Calculated properties

Ag4SbAs3Se4 (Pm, monoclinic) was studied in DFT (PBEsol), where its optical reflectivity at a wavelength of 589 nm equals 38.69 %, its n(589 nm) equals 3.514, its extinction coefficient at 589 nm equals 1.596, its n(193 nm) equals 1.925 and its extinction coefficient at 193 nm equals 1.879. Within r²SCAN+rVV10, the (010) facet of MgCdO2 (magnesium cadmium oxide) (Pmmn, orthorhombic) (9.0 Å film) is found to have a γ_surf of 0.99 J m-2. Cu incorporated on the Pd sublattice (12-fold site) in Pd5InGe (palladium indium germanide) (P4/mmm, tetragonal) (1 in 20) was studied in r2SCAN meta-GGA, where its energy of substitution equals 0.37 eV. Within MS-PBEl, the (010) surface of SrMg2CrN4 (Pmn21) (11.2 Å film) is found to have an IP of 3.90 eV. Al2Ga2N3P (Cmm2, orthorhombic) was studied in TASK, where its calculated bandgap energy equals 0.80 eV. Within r²SCAN+SOC, In2Ga2AlN5 (indium gallium aluminum nitride) (Cm, monoclinic) (remark: doubtful: it includes the strain energy of another functional's geometry) is found to have a heat of formation of -0.57 eV per atom. Within SevenNet-l3i5 (machine-learned potential), a neutral N-on-P antisite defect (site 2 of 5) in AlGa5NP5 (Pm, monoclinic) (24-atom cell, from the pure elements) is found to have a formation enthalpy of 0.64 eV. Within vdW-DF2, the (010) facet of Hg2Cd3STe4 (P1, triclinic) (6.7 Å film) is found to have an electron affinity (EA) of 4.51 eV. The (101) facet of intermetallic Hf4RhCu (P4/mmm, tetragonal) (12.2 Å film) was studied in r2SCAN meta-GGA, where its γ_surf equals 2.30 J m-2. Within r2SCAN meta-GGA, SrCaAu2Ga2 (P-3m1) is found to have an a-axis lattice constant of 4.574 Å, a cell parameter along the c axis of 7.670 Å, a crystal density of 7.900 g/cm³, a nearest-neighbor distance averaged over all atoms of 2.850 Å and a min. internuclear distance of 2.641 Å. Pb2CdSnTe4 (lead cadmium tin telluride) (P2/m, monoclinic) was studied in SevenNet-0 (machine-learned potential), where its heat of formation equals -0.38 eV per atom. Within SOGGA, Ga substituting for Cu in FePt6Cu (P4/mmm) (1 in 4) is found to have a DOS within ~0.4 eV of EF of 0.861 states/eV per atom, a spin polarisation near the Fermi level of -8.53 % and a highest spin moment of any atom of 3.196 μ_B. Within MACE-MPA-0 (machine-learned potential), Sc9Ni3PtAu5 (Cm) (close pair) is found to have a pair interaction energy E_int (negative values indicate attraction) of 0.043 eV. A (001) slab of intermetallic TiTaSn (about 7 Å thick, with Sb for the outermost Sn) was studied in HSE06 hybrid DFT, where its vacuum work function equals 3.50 eV. A nanosheet of TlMoOI4 (C2, monoclinic) (1 layer) was studied in PBEsol+SOC (remark: not the ground state), where its highest spin moment of any atom equals 0.759 μ_B and its maximum absolute local orbital moment equals 0.064 μ_B. Ir4Ti4SiGe3 (Pm, monoclinic) was studied in SevenNet-l3i5 (machine-learned potential), where its average volume per atom equals 15.4 Å³/atom. intermetallic RuFeAl2 (Fm-3m, cubic) was studied in r2SCAN meta-GGA (remark: doubtful: it includes the strain energy of another functional's geometry), where its heat of formation equals -0.44 eV per atom. Within DFT (PBEsol), Sn5PbSe2S4 (C2, monoclinic) is found to have a crystal density of 6.051 g/cm³, a nearest-neighbor distance averaged over all atoms of 2.881 Å, an a-axis lattice constant of 7.153 Å, a lattice constant b of 12.37 Å, a cell parameter along the c axis of 7.153 Å and a conventional-cell β of 109.6 °. Within DFT (PBEsol), the (100) facet of intermetallic ScMnPt2 (I4/mmm, tetragonal) (8.2 Å film) is found to have a γ_surf of 1.87 J m-2. Within TASK, ZnCuSn2O6 (zinc copper tin oxide) (R3, rhombohedral) is found to have a DOS within ~0.4 eV of EF of 0.263 states/eV per atom, a spin polarisation near the Fermi level of -99.94 % and a highest spin moment of any atom of 0.683 μ_B. Within r2SCAN meta-GGA, HfTiSi2 (hafnium titanium silicide) (C2, monoclinic) is found to have a polycrystalline transverse sound velocity of 3.648 km/s and a θD from the mean sound velocity of 478.9 K. The (100) facet of intermetallic Ni2MnGa (I4/mmm, tetragonal) (3.7 Å film) was studied in DFT (PBEsol), where its net magnetization equals 1.14 μB/atom. Within r2SCAN meta-GGA, intermetallic La2PdZn (P21/m, monoclinic) is found to have a DOS within ~0.4 eV of EF of 0.901 states/eV per atom. Within SevenNet-0 (machine-learned potential), Ag3Gd3Si2Ge (P-62m, hexagonal) is found to have a bulk modulus of 81 GPa. Within DFT (PBEsol), AlGaBi2S4 (aluminum gallium bismuth sulfide) (C2/m, monoclinic) is found to have an average volume per atom of 21.9 Å³/atom. Within r²SCAN+rVV10, C substituting for N (site 1 of 2) in Ga5AlN2P4 (Cm) (1 in 6) is found to have a calculated widest band gap in the vicinity of the Fermi level of 0.556 eV and a calculated highest occupied to lowest unoccupied eigenvalue gap of 0.000 eV. Within DFT (PBEsol), Pt incorporated on the Ni sublattice in Ni3Sn-type InNi3 (1 in 18) is found to have an energy of substitution of -0.39 eV. Na2NiO2 (sodium nickel oxide) (Cmc21, orthorhombic) was studied in r2SCAN meta-GGA, where its a-axis lattice constant equals 2.806 Å, its lattice constant b equals 10.02 Å and its cell parameter along the c axis equals 8.271 Å. Experimentally, it has a = 2.82, b = 10.14, c = 8.28 Å (diffraction, on the paper's own axes). HfTi4C5 (hafnium titanium carbide) (C2/m, monoclinic) was studied in HSE06 hybrid DFT, where its DOS within ~0.4 eV of EF equals 0.102 states/eV per atom. Within DFT (PBEsol), Sn incorporated on the Ge sublattice in Ba2GeP2 (P21/c, monoclinic) (1 in 8) is found to have an energy of substitution of 0.33 eV. Within r2SCAN meta-GGA, a neutral V-on-Zr antisite (site 2 of 2) in Hf3Zr4VN8 (R-3m) (32-atom cell, from the pure elements) (remark: doubtful) is found to have a formation enthalpy of 1.12 eV. Within DFT-LDA, Ta4SeS7 (R3m, rhombohedral) (remark: doubtful: it includes the strain energy of another functional's geometry) is found to have a mixing energy relative to TaSe2 and TaS2 in the R-3m structure of -0.034 meV/atom.